DFT results

isotropic Eliashberg theory in r2SCAN gives MgZr8 (I4/mmm, No. 139) a superconducting transition temperature from isotropic Eliashberg theory of 5.6 K. isotropic Eliashberg theory in PBEsol predicts that ZrTiN2 (R-3m) has a superconducting transition temperature from isotropic Eliashberg theory of 8.5 K. isotropic Eliashberg theory in r2SCAN gives B1 ScS (spin-orbit: if heavy) a superconducting transition temperature from isotropic Eliashberg theory of 8.5 K. When it is measured, the superconducting temperature is 4.8 K (by specific heat, on a polycrystal). isotropic Eliashberg theory in r2SCAN gives SrNi3Ga2 (Cmmm) (spin-orbit: if heavy) a superconducting transition temperature from isotropic Eliashberg theory of 0.6 K.